{"formula": "monoclinic RhIrP4", "sg": "Pc", "xc": "LDA", "median energy of optical transitions [eV]": 3.745, "excess enthalpy over a mechanical mixture of P21/c RhP2 and P21/c IrP2 [meV atom⁻¹]": -0.620}
{"formula": "CsBiNb2O7", "sg": "Pmc21", "case": "neutral Nb vacancy, 44-atom cell", "xc": "r2SCAN+D3(BJ)", "M_tot per cell [μB]": 3, "largest local magnetic moment (spin contribution) [μB]": 0.664}
{"formula": "(010)-oriented orthorhombic RhMgSi2 surface", "sg": "Cmcm", "case": "13.4 Å thick film", "xc": "r2SCAN", "work function Φ [eV]": 3.69}
{"formula": "(100)-oriented monoclinic Cu8Pt2Rh surface", "sg": "C2/m", "case": "12.7 Å thick film", "xc": "HSE06", "density of states within about 0.2 eV of the Fermi energy [states/eV per atom]": 0.243}
{"formula": "rhombohedral AcNa2KI6", "sg": "R3", "xc": "HSE03", "computed largest Eg near the Fermi energy [eV]": 4.755, "computed energy gap between occupied and unoccupied states [eV]": 4.755}
{"formula": "YS2", "sg": "P-1", "xc": "SevenNet-0+D3(BJ) (machine-learned potential)", "Hill shear modulus [GPa]": 19.79, "polycrystalline Young's modulus (Hill) [GPa]": 54.34, "Hill-averaged Poisson ratio": 0.373, "polycrystalline P-wave velocity [km/s]": 5.107, "transverse wave speed cT in a polycrystalline solid [km/s]": 2.299, "Debye temperature ΘD from the average sound velocity [K]": 272.9}
{"formula": "(10-10)-oriented hexagonal Al2Ir surface", "sg": "P-62m", "case": "18.4 Å thick film", "xc": "TM", "remark": "doubtful: it includes the strain energy of another functional's geometry", "surface formation energy [J/m²]": 2.26}
{"formula": "orthorhombic AlCu3", "sg": "Pmmn", "case": "magnesium-on-aluminum substitution (Mg_Al), 1 of 8 replaced", "xc": "r2SCAN", "substitution energy [eV]": 0.66}
{"formula": "triclinic GaIn4P2Sb3", "sg": "P1", "case": "neutral indium vacancy defect (Vac_In) (site 2 of 4), supercell size: 30 atoms, reference: pure elements", "xc": "PBEsol", "remark": "doubtful", "formation energy E_f [eV]": 2.96}
{"formula": "tetragonal Ti3Se2", "sg": "I4/mmm", "case": "2D sheet, layer number N = 1", "xc": "rVV10", "E_f [eV per atom]": -0.80}
{"formula": "cubic Zn2Ti3O", "sg": "P4_132", "case": "gallium-on-zinc substitution (Ga_Zn), 1 of 8 replaced", "xc": "r2SCAN+rVV10", "substitution energy [eV]": -0.75}
{"formula": "orthorhombic TaYN2O", "sg": "Pmc2_1", "xc": "optB86b-vdW", "hole eff. mass (directional harmonic avg.) [m_e]": 0.913}
{"formula": "rhombohedral RbBrF2", "sg": "R-3m", "xc": "optB88-vdW", "electron effective mass [m_e]": 0.99}
{"formula": "triclinic Sn8Si7C", "sg": "P1", "case": "neutral silicon vacancy defect (Vac_Si) (site 3 of 7), supercell size: 32 atoms", "xc": "HSE06", "density of states within about 0.4 eV of the Fermi energy [states/eV per atom]": 0.139}
{"formula": "monoclinic CdSe", "sg": "C2", "xc": "MACE-MPA-0 (machine-learned potential)", "atomic volume [A^3/atom]": 26.6, "measured": "CdSe (P63mc): volume 28.05 Å³/atom (diffraction)"}
{"formula": "tetragonal RuZr2Sr3O9", "sg": "P4/mmm", "xc": "r2SCAN", "remark": "doubtful", "largest local magnetic moment (spin contribution) [μB]": 1.265}
{"formula": "orthorhombic ZnCaBaP2", "sg": "Cmc2_1", "xc": "HSE06", "a-axis lattice constant [Å]": 4.226, "b [Å]": 16.86, "lattice parameter c [Å]": 7.006, "density ρ [g/cm^3]": 4.053, "mean nearest-neighbor separation [Å]": 2.713, "minimum distance between any two atoms [Å]": 2.481}
{"formula": "(001)-oriented orthorhombic CrW surface", "sg": "Imma", "case": "8.5 Å thick film", "xc": "r2SCAN+rVV10", "density of states within about 0.2 eV of the Fermi energy [states/eV per atom]": 0.862}
{"formula": "CaCo2As2", "sg": "P4/nmm", "xc": "HSE06", "computed Eg [eV]": 0.00}
{"formula": "trigonal Sn2PbSe2Te", "sg": "P3m1", "xc": "PBEsol", "atomic volume [A^3/atom]": 28.5}
{"formula": "monoclinic SnTiHfS6", "sg": "Cm", "xc": "HSE06+D3(BJ)", "median energy of optical transitions [eV]": 4.979}
{"formula": "(010)-oriented monoclinic BiAgSrSe3 surface", "sg": "P2_1/m", "case": "8.4 Å thick film", "xc": "PBEsol", "computed Eg^dir [eV]": 1.380}
{"formula": "(101)-oriented tetragonal AlNiNO surface", "sg": "P4/nmm", "case": "12.5 Å thick film", "xc": "HSE06", "remark": "doubtful: it includes the strain energy of another functional's geometry", "surface formation energy [J/m²]": 0.50}
{"formula": "(100)-oriented tetragonal Mg5S4Se surface", "sg": "I4/mmm", "case": "5.6 Å thick film", "xc": "LDA", "work function Φ [eV]": 4.28}